stibiocolumbite (NbSbO4) by revPBE+D3 -> V/N 13.5 A^3/atom [lab value: volume 13.47 Å³/atom (diffraction)]